{"formula": "MoSeTe", "sg": "P-3m1", "case": "sheet, 2 layers", "xc": "DFT-LDA", "electron affinity [eV]": 4.63}
{"formula": "ordered GeS0.5Te0.5", "sg": "No. 8", "case": "(010) slab, 6.0 Å thin film", "xc": "HSE03", "ionization potential [eV]": 4.96}
{"formula": "ordered Hf0.5Zr0.5N", "sg": "No. 164", "case": "substitutional Bi on the Hf site, substitution level 1/8", "xc": "SevenNet-l3i5 (machine-learned potential)", "substitution energy [eV]": 6.77}
{"formula": "ordered Ga0.5Al0.5Sb", "sg": "No. 8", "xc": "DFT (PBE)", "remark": "without LO-TO splitting", "highest zone-center phonon [cm-1]": 226}
{"formula": "Co2As", "sg": "Pnma", "xc": "DFT (PBEsol)", "volume [Å³/atom]": 11.4, "experimental value": "Co2As (P-62m): volume 12.40 Å³/atom (diffraction)"}
{"formula": "CaH2O2", "sg": "No. 164", "case": "free-standing 2D crystal, 3-layer", "xc": "DFT-LDA", "electron affinity [eV]": 0.72}
{"formula": "Fe", "sg": "No. 225", "case": "(111) slab, 9.8 Å thin film", "xc": "DFT (r2SCAN)", "remark": "doubtful: it includes the strain energy of another functional's geometry", "surface energy [J/m2]": 2.95, "experimental value": "Fe (α (bcc), Im-3m): mean surface energy 2.2 J/m²"}
{"formula": "FeB-type HfSi", "case": "(001) slab, 7.9 Å thin film", "xc": "PET-OMAD-S (machine-learned potential)", "surface energy [J/m2]": 2.33}